formula, space group, case, experimental value, method, remark, result
Zn4OTe2S, P-42m, -, -, OFR2, -, density of states within about 0.4 eV of the Fermi level 0.132 states/eV per atom; energy of mixing from Zn4OS3 and Zn4OTe3 in the P-43m structure 41.42 meV/atom
In4GaAs3Sb2, R3m, +0.5% biaxial strain in the (11-20) plane, -, PBEsol, -, theoretical band gap 0.0 eV
RbMgInCl6, P312, on the lattice of RbMgBiCl6, -, DD-PBE0, -, theoretical band gap 7.2 eV
Mo1 Si2 Ti5, "P4̄m2, tetragonal", -, -, r2SCAN+SOC, -, density of states within about 0.2 eV of the Fermi level 1.307 states/eV per atom
Br1 Ga1 H1, "C2/m, monoclinic", -, -, r2SCAN, -, formation energy -0.4 eV per atom
aluminum nitride (AlN), "P4₂/mnm, tetragonal", -, AlN (P63mc): volume 10.43 Å³/atom (diffraction), OFR2, -, volume 11 Å³ per atom
SrLaCuGa, F-43m, -, -, MS-B86bl, -, volume 27 Å³ per atom
Ir2 La1 P2 Sr1, "P3̄m1, trigonal", -, -, PET-MAD-S 1.6 (machine-learned potential), -, elastic constant C44 26.54 GPa; Poisson's ratio (Hill average) 0.358; longitudinal speed of sound in a polycrystal 4.027 km/s; transverse speed of sound in a polycrystal 1.894 km/s; elastic Debye temperature 228.2 K
PdGeS3, C2/m, -, -, r2SCAN+rVV10, -, formation energy -0.5 eV per atom
HfTiSi, I4/mmm, -, -, WC, -, density of states within about 0.2 eV of the Fermi level 0.881 states/eV per atom
Hf1 Mn1 Rh1 Ti1, "P4mm, tetragonal", -, -, MACE-MPA-0 (machine-learned potential), -, formation energy -0.6 eV per atom
C2 In1 Nb4 Zn1, "P6̄m2, hexagonal", -, -, PBEsol, without LO-TO splitting, highest zone-center phonon frequency 660 cm⁻¹
Co1 Ir1 Pt4, "C2/m, monoclinic", -, -, PBEsol, -, density of states within about 0.4 eV of the Fermi level 1.275 states/eV per atom; spin polarisation near the Fermi level -19.85 %; highest zone-centre vibration of the computed cell 211.8 cm⁻¹; largest spin moment on one atom 2.008 μB; energy of mixing from IrPt2 and CoPt2 in the Immm structure -8.764 meV/atom
Ba1 Ca1 Cu2 Zn2, "P3̄m1, trigonal", at the lattice parameters of BaCaAg₂Zn₂, -, r2SCAN, without LO-TO splitting, highest zone-center phonon frequency 186 cm⁻¹
TiPd3Si8, Pm-3m, -, -, SevenNet-0 (machine-learned potential), -, shear modulus (Hill average) 2.19 GPa; Young's modulus (Hill average) 6.52 GPa; elastic constant C11 110.4 GPa; elastic constant C12 93.40 GPa; elastic constant C44 0.44 GPa; Poisson's ratio (Hill average) 0.489
BaAg2Ge2, I4/mmm, -, -, WC, -, density of states within about 0.2 eV of the Fermi level 0.356 states/eV per atom